Computed values

| Compound | Space group | Case | Theory | Remark | Result | experiment |
|---|---|---|---|---|---|---|
| Ba2AlGa3O8 | P1 | - | GGA-PBEsol | - | G$_{VRH}$ 34.68 GPa; polycrystalline Young's modulus (Hill) 90.29 GPa; largest normal-mode wavenumber at the simulation cell's Brillouin-zone center 821.2 cm-1; Poisson's ratio from the Hill-averaged bulk and shear moduli 0.302; longitudinal acoustic velocity (polycrystalline average) 4.988 km s⁻¹; transverse sound velocity v$_{t}$ of the polycrystalline aggregate 2.658 km s⁻¹ | - |
| beryllium peroxide | Pa-3, No. 205 | +1% equibiaxial strain in (001) | PET-OMAD-S (machine-learned potential) | - | volume per atom 6.6 Å³ per atom | - |
| Ba$_{4}$Ca$_{4}$GaSn$_{3}$ | P1, No. 1 | - | GGA-PBEsol | - | longitudinal acoustic velocity (polycrystalline average) 2.888 km s⁻¹; transverse sound velocity v$_{t}$ of the polycrystalline aggregate 1.587 km s⁻¹; Debye temperature (elastic) 158.8 K | - |
| YCoAl$_{5}$ | P4/mmm, No. 123 | ε_[100] = +2%, uniaxial | r²SCAN | - | volume per atom 17.3 Å³ per atom | - |
| Hf2Zr4BC3 | C2 | - | r²SCAN | - | electronic density of states near the Fermi level (within about 0.4 eV) 0.411 states/eV per atom; largest normal-mode wavenumber at the simulation cell's Brillouin-zone center 609.3 cm-1; alloy formation enthalpy from the Immm parent compounds HfZr$_{2}$C$_{2}$ and HfZr$_{2}$B$_{2}$ -4.248 meV/atom | - |
| Zn4SeSPo2 | I-4 | +2% uniaxial strain along [110] | PET-MAD-S 1.6 (machine-learned potential) | - | volume per atom 26.0 Å³ per atom | - |
| Ti$_{2}$GaN | R-3m, No. 166 | - | LDA | - | volume per atom 12.4 Å³ per atom | - |
| BaWN3 | C2/m | - | r²SCAN | - | computed direct band gap 1.469 eV | - |
| CsK$_{2}$I$_{3}$ | P-3m1, No. 164 | - | N12 | - | volume per atom 49.4 Å³ per atom | - |
| HgZnSSe | P3m1, No. 156 | +1% equibiaxial strain in (0001) | PET-MAD-S 1.6+D3(BJ) (machine-learned potential) | - | volume per atom 24.2 Å³ per atom | - |
| tantalum monophosphide | Cmcm, No. 63 | - | OFR2 | - | electronic density of states near the Fermi level (within about 0.2 eV) 0.413 states/eV per atom; mean carrier speed at the Fermi energy 5.326 10⁵ m/s | - |
| MgAg$_{2}$SiTe$_{4}$ | I-4, No. 82 | - | GGA-PBEsol | - | lowest zone-center optical phonon frequency (negative if imaginary) 26.31 cm-1 | - |
| TaWCN | Pmm2 | - | LDA | - | formation energy -0.88 eV/atom | - |
| Li$_{3}$H$_{3}$As$_{2}$ | Pm, No. 6 | - | r²SCAN+D4 | - | lowest zone-center optical phonon frequency (negative if imaginary) -216.8 cm-1; mean high-frequency relative permittivity 4.492; long-wavelength index of refraction (isotropic average) 2.119 | - |
| EuAg$_{2}$Zn$_{2}$ | I4/mmm, No. 139 | - | r²SCAN | - | computed bandgap 0.00 eV | - |
| AgRhSe$_{2}$ | R-3m, No. 166 | - | GGA-PBEsol | - | electronic density of states near the Fermi level (within about 0.2 eV) 0.372 states/eV per atom; mean carrier speed at the Fermi energy 3.113 10⁵ m/s; G$_{VRH}$ 10.56 GPa; polycrystalline Young's modulus (Hill) 30.45 GPa; c$_{11}$ 108.9 GPa; c$_{12}$ 84.55 GPa | - |
| IrIn$_{6}$ | P4/mmm, No. 123 | - | LDA | doubtful | electronic density of states near the Fermi level (within about 0.2 eV) 0.489 states/eV per atom | - |
| FrRb$_{2}$Ag$_{3}$As$_{2}$ | R-3m, No. 166 | same cell size and shape as FrRb$_{2}$Ag$_{3}$Sb$_{2}$ | MS0 | - | computed bandgap 1.40 eV | - |
| PtTe | R3m | - | SevenNet-0 (machine-learned potential) | - | volume per atom 23.3 Å³ per atom | PtTe (P63/mmc): volume 19.93 Å³/atom (diffraction) |
| TiNb$_{5}$ | C2/m, No. 12 | - | r²SCAN | - | electronic density of states near the Fermi level (within about 0.2 eV) 1.456 states/eV per atom | - |
| KAuS3 | C2/c | - | HSE | - | volume per atom 29.8 Å³ per atom | - |
| A15 V$_{3}$Pb | Pm-3n, No. 223 | - | HISS | - | computed bandgap 0.00 eV | band gap 0 eV (A15, a metal, no gap) |
| stannite Cu$_{2}$HgSiTe$_{4}$ | I-42m, No. 121 | - | B1WC | - | computed bandgap 0.84 eV | - |
| TiNbCoSi$_{2}$ | I-4m2, No. 119 | at 7.5 GPa | r²SCAN | - | volume per atom 14.6 Å³ per atom | - |
| Sc3ZnAl2 | P4/mmm | +3% biaxial strain in the (110) plane | LDA | - | electronic density of states near the Fermi level (within about 0.2 eV) 0.623 states/eV per atom; total energy per atom referenced to zero strain 19.03 meV/atom; mean biaxial stress (tension positive) 5.286 GPa | - |
| Mo$_{2}$WB$_{6}$ | R-3m, No. 166 | - | rSCAN | - | volume per atom 8.8 Å³ per atom | - |
| AuAl | Pnma, No. 62 | - | HSE | - | computed bandgap 0.00 eV | AuAl (monoclinic B31, P21/m): band gap 0 eV (metallic, no gap) |
| GaAl2P3 | I-4m2 | at 1 GPa | HSE | - | computed bandgap 2.27 eV | - |
| Nb3Mo3Pt2 | R32 | - | GGA-PBEsol | - | formation energy -0.29 eV/atom | - |
| CaPdGa$_{2}$Ge | I4mm, No. 107 | - | PET-OMat-S (machine-learned potential) | without LO-TO splitting | maximum zone-center phonon frequency (no LO-TO splitting) 216 cm-1 | - |
| ZrCu2Hg | Fm-3m | on the lattice of ZrCu2Zn | PET-MAD-S 1.6 (machine-learned potential) | without LO-TO splitting | maximum zone-center phonon frequency (no LO-TO splitting) 241 cm-1 | - |
| NbGa | Cmcm, No. 63 | - | PBEsol+DMFT | - | highest long-lived on-site d-electron moment in the paramagnetic (PM) phase 0.077 Bohr magnetons; largest instantaneous d-electron local moment 1.735 Bohr magnetons; quasiparticle mass enhancement 1.111 | - |